Computed values

We ran DFT (PBEsol) on As<sub>4</sub>In<sub>2</sub>MgSn (I-42m, no. 121) (+0.5% biaxial strain in the (001) plane) and found that its atomic volume is 27.9 Å³/atom.
We ran r2SCAN meta-GGA on Mg<sub>4</sub>SSe<sub>4</sub>Sn (R3m, no. 160) and found that its atomic volume is 21.4 Å³/atom.
We ran vdW-DF2 on AlMg<sub>2</sub>Ru (P6<sub>3</sub>/mmc, no. 194) and found that its atomic volume is 18.5 Å³/atom.
When CdS<sub>2</sub>Sn (C2/m, no. 12) (-2.4% biaxial strain in the (001) plane) is calculated with CHGNet 0.3.0 (machine-learned potential), the atomic volume is 22.9 Å³/atom.
When AuGaS<sub>4</sub>Sn (I-4, no. 82) is calculated with mBEEF, the atomic volume is 24.2 Å³/atom.
When chalcopyrite CuBSe2 (I-42d) (-3% biaxial strain in the (100) plane) is calculated with DFT-LDA, the atomic volume is 15.7 Å³/atom.
When ReWS3Se (P3m1) is calculated with rVV10, the atomic volume is 19.0 Å³/atom.
When RuB (I41md) is calculated with revTPSS, the atomic volume is 10.0 Å³/atom.
When Ge<sub>3</sub>Si (P-4m2, no. 115) is calculated with DFT (PBEsol), the atomic volume is 22.0 Å³/atom.
When C<sub>3</sub>GeSi<sub>4</sub> (I-42m, no. 121) (at 5 GPa) is calculated with r2SCAN meta-GGA, the atomic volume is 12.2 Å³/atom.
We ran PET-OMAD-S (machine-learned potential) on alpha-cristobalite GeO2 (P41212) (+3% biaxial strain in the (110) plane) and found that its atomic volume is 15.5 Å³/atom. Experimentally, unstrained GeO2 (P42/mnm) has a volume of 9.23 Å³/atom (diffraction).
When GeSi9 (I-4) is calculated with r2SCAN meta-GGA, the atomic volume is 20.3 Å³/atom.
We ran r²SCAN+D3(BJ) on SSe<sub>3</sub>Sn<sub>3</sub>Te<sub>2</sub> (P1, no. 1) (remark: doubtful: it relaxed to a cell whose proportions differ from the given one's by over 8%) and found that its atomic volume is 28.1 Å³/atom.
When HLi<sub>3</sub>Te (Pm-3m, no. 221) is calculated with r2SCAN meta-GGA, the atomic volume is 14.6 Å³/atom.
We ran r2SCAN meta-GGA on Cl<sub>6</sub>Fr<sub>2</sub>Mn (Fm-3m, no. 225) and found that its atomic volume is 31.9 Å³/atom.
We ran DFT-LDA on GeSi (Fmmm, no. 69) (at 2 GPa) and found that its atomic volume is 21.6 Å³/atom.